Compound	Symmetry	System	experimental value	Theory	Remark	Result
Zr2HF	P-4m2	-	-	MACE-MPA-0 (machine-learned potential)	doubtful: it relaxed to a cell whose proportions differ from the given one's by over 8%; without LO-TO splitting	highest Γ-point phonon frequency 1197 cm-1
W2Mo2S7Se	P3m1, trigonal	ε_biax = -1.5% in the (0001) plane, all other strains zero	-	GFN1-xTB (tight binding)	-	reciprocal of the direction-averaged inverse hole effective mass 0.844 m_e; strain-induced change in total energy 5.341 meV/atom; mean biaxial stress (tension positive) -3.371 GPa
CsNa2 intermetallic	P6_3/mmc, hexagonal	-	-	MACE-MPA-0 (machine-learned potential)	-	V/N 57.6 Å³ per atom
cadmium mercury zinc sulfide (CdHgZn2S4)	P3m1, trigonal	(0001) biaxial strain, ε = -2%	-	r2SCAN	-	out-of-plane strain ε_⊥ for the (0001) orientation 1.432 %
rhodium cobalt arsenide (RhCoAs)	Pnma, orthorhombic	-	-	PBE	-	E_form -0.30 eV per atom
niobium selenide (NbSe2)	R-3m, rhombohedral	-	-	rev-vdW-DF2	-	DOS near E_F (about ±0.2 eV) 0.627 states/eV per atom; mean Fermi velocity ⟨v_F⟩ 4.406 10⁵ m/s
Te	C2/m, monoclinic	-	-	r2SCAN	-	DOS near E_F (about ±0.4 eV) 0.519 states/eV per atom
cadmium zinc sulfide (CdZn4S5)	R3m, rhombohedral	-	-	PBEsol	-	cell length a 3.842 Å; lattice constant c 47.58 Å; volumetric mass density 4.377 g/cm³; avg. NN distance r_NN 2.336 Å; d_min(Cd–first shell) 2.467 Å; maximum distance from Cd to its first-shell neighbors 2.506 Å
mercury telluride (HgTe)	P3_221, trigonal	(0001) biaxial strain, ε = +2%	unstrained HgTe (F-43m): hole mass = 0.5 m_e (density-of-states)	r2SCAN	-	reciprocal of the direction-averaged inverse hole effective mass 0.768 m_e; strain-induced change in total energy 1.637 meV/atom; mean biaxial stress (tension positive) 0.372 GPa
barium calcium fluoride (BaCaF4)	R-3m, rhombohedral	ε_biax = +2% in the (0001) plane, all other strains zero	-	PBE	-	avg. NN distance r_NN 2.471 Å; d_min(F–first shell) 2.279 Å; maximum distance from F to its first-shell neighbors 3.200 Å
BaBrI	P3m1, trigonal	-	BaBrI (Pnma): band gap = 5.58 eV (measured exciton peak)	PBE0@PBE	-	computed E_g 5.66 eV
iron gallium boride (Fe3GaB)	Pm-3m, cubic	at the lattice parameters of Fe3GaN	-	WC	-	net magnetic moment μ 0.79 μB per atom
Nb3Te5Se	Cm, monoclinic	-	-	PBE	-	V/N 25.3 Å³ per atom
sodium lanthanum zirconium oxide (NaLaZr2O6)	Imm2, orthorhombic	-	-	PBEsol	-	cell length a 5.782 Å; lattice parameter b 8.056 Å; lattice constant c 5.729 Å; volumetric mass density 5.480 g/cm³; avg. NN distance r_NN 2.139 Å; d_min(La–first shell) 2.346 Å
heazlewoodite-type Ni3Se2	-	-	volume = 15.21 Å³/atom (diffraction)	PBE	-	V/N 15.3 Å³ per atom
BaCuSeF	P4/nmm	-	-	PBEsol	-	static dielectric constant 13.7
fcc Co	-	-	Young's modulus = 199.7 GPa (β (fcc), 298 K), C11 = 225 GPa (298 K); Co (P63/mmc): shear modulus = 76.532 GPa	LDA	-	DOS at the Fermi level 1.176 states/eV per atom; mean Fermi velocity ⟨v_F⟩ 3.712 10⁵ m/s; near-E_F spin polarization -72.82 %; G_VRH 125.7 GPa; aggregate Young's modulus Y (VRH) 324.9 GPa; C11 357.7 GPa
Al2AsSb	P-4m2, tetragonal	-	-	PW91	-	computed minimum vertical band gap 0.714 eV
yttrium scandium aluminum nitride (YSc2AlN4)	R-3m, rhombohedral	-	-	WC	doubtful: the gap is so narrow that the bands may be crossed or inverted	computed minimum vertical band gap 1.215 eV
GeC	Imm2	-	-	rev-vdW-DF2	doubtful	DOS near E_F (about ±0.2 eV) 0.315 states/eV per atom
niobium vanadium silicide (Nb4VSi)	P4/mcc, tetragonal	-	-	PBE	-	volumetric mass density 7.363 g/cm³; avg. NN distance r_NN 2.643 Å; cell length a 6.280 Å; lattice constant c 5.154 Å; average V-site bond length (10 nearest neighbors) 2.682 Å
NaPt2	Fd-3m	on the lattice of NaAg2	-	vdW-DF-cx	without LO-TO splitting	highest Γ-point phonon frequency 186 cm-1
tetragonal PbTiO3	P4mm	-	volume = 12.67 Å³/atom (158 K, diffraction)	LDA	-	V/N 12.1 Å³ per atom
cadmium mercury sulfide (Cd4HgS5)	P3m1, trigonal	uniaxial strain ε = +1.6% along [0001]	-	PBEsol	-	mean transverse normal strain -0.514 %